Calculated properties

Q: What does DFT (LDA) give for Ba<sub>3</sub>SrNb<sub>2</sub>O<sub>9</sub> (space group P-3m1)?
A: The volume per atom is 15.0 A^3/atom.
In experiments on Ba3SrNb2O9 (P63/mmc), the volume is 16.33 Å³/atom (diffraction).

Q: What does DFT-PBEsol give for Sc2RuIr (space group P4/mmm)?
A: The volume per atom is 16.0 A^3/atom.

Q: What does TPSS give for LiZnSb (space group F-43m)?
A: The volume per atom is 21.3 A^3/atom.

Q: What does DFT-HSE06 give for Ag2In2SeS3 (space group Pm)?
A: The volume per atom is 26.3 A^3/atom.

Q: What does HSE03 give for Ca<sub>3</sub>AlO (space group Pm-3m) (+1% uniaxial strain along [110]) (remark: doubtful: the k-mesh, or the interpolation on it, may be too coarse)?
A: The volume per atom is 22.8 A^3/atom.

Task: estimate the EAM (force field) result for Ti<sub>2</sub>PtAl<sub>3</sub> (space group R-3m) (remark: doubtful: it relaxed to a cell whose proportions differ from the given one's by over 8%).
Answer: volume per atom 16.6 A^3/atom

Task: estimate the DFT-r2SCAN result for bismuth oxysulphide (space group P-3m1) (+1% biaxial strain in the (0001) plane).
Answer: volume per atom 18.7 A^3/atom

Task: estimate the HISS result for ZnVO3 (space group Cmcm).
Answer: volume per atom 13.8 A^3/atom

Task: estimate the TM result for GaAlB2N4 (space group Cm) (-2.4% biaxial strain in the (100) plane) (remark: doubtful: the cell isn't fully relaxed).
Answer: volume per atom 8.0 A^3/atom

Task: estimate the DFT-HSE06 result for LaHgHfSb<sub>3</sub> (space group P2<sub>1</sub>/m).
Answer: volume per atom 27.3 A^3/atom

Task: estimate the DFT-PBEsol result for YWN<sub>3</sub> (space group P2<sub>1</sub>/m).
Answer: volume per atom 15.4 A^3/atom

Task: estimate the MACE-MPA-0 (machine-learned potential) result for Sr<sub>2</sub>PtPd<sub>3</sub> (space group R-3m).
Answer: volume per atom 20.8 A^3/atom

Q: What does HSE12 give for BeCu<sub>2</sub>GeS<sub>4</sub> (space group I-42m)?
A: The volume per atom is 17.2 A^3/atom.

Q: What does DFT-HSE06 give for CaF2-type iron disilicide (+2.4% biaxial strain in the (001) plane)?
A: The volume per atom is 12.7 A^3/atom.
Experiment gives unstrained FeSi2 (P4/mmm) a volume of 12.88 Å³/atom (diffraction).

Task: estimate the DFT-PBEsol result for LaCuS<sub>2</sub> (space group Pmma).
Answer: volume per atom 23.8 A^3/atom
Experimentally, LaCuS2 (P21/c) has a volume of 20.70 Å³/atom (diffraction).

Task: estimate the DFT-HSE06 result for SrYSn<sub>4</sub> (space group I-4m2).
Answer: volume per atom 30.5 A^3/atom